{"formula": "orthorhombic EuBiW2O9", "sg": "Pnma, No. 62", "case": "based on the r2SCAN crystal structure", "xc": "PBE0", "calculated band gap [eV]": 3.59}
{"formula": "rutile titanium dioxide", "sg": "P42/mnm, No. 136", "xc": "r2SCAN0", "calculated band gap [eV]": 4.50, "measured": "band gap = 3.02 eV (rutile, indirect)"}
{"formula": "rocksalt tin telluride", "sg": "Fm-3m, No. 225", "xc": "B3LYP", "calculated band gap [eV]": 0.98, "measured": "band gap = 0.18 eV"}
{"formula": "wurtzite-stannite Cu2CdSiS4", "xc": "B3LYP", "calculated band gap [eV]": 2.45, "measured": "band gap = 2.45 eV (orthorhombic)"}
{"formula": "rocksalt barium oxide", "case": "based on the r2SCAN crystal structure", "xc": "CAM-B3LYP", "calculated band gap [eV]": 6.45, "measured": "band gap = 4.2 eV (single crystal)"}
{"formula": "CsBi3Se5", "sg": "Pnma", "xc": "SCAN", "calculated band gap [eV]": 1.12}
{"formula": "2H-tungsten diselenide", "xc": "hybrid DFT (HSE06)", "calculated band gap [eV]": 2.02, "measured": "band gap = 1.3 eV (2H, time-resolved ARPES)"}
{"formula": "defect chalcopyrite mercury gallium selenide", "sg": "I-4, No. 82", "xc": "hybrid DFT (HSE06)", "calculated band gap [eV]": 1.83, "measured": "band gap = 1.95 eV (300 K, unpolarized, optical absorption)"}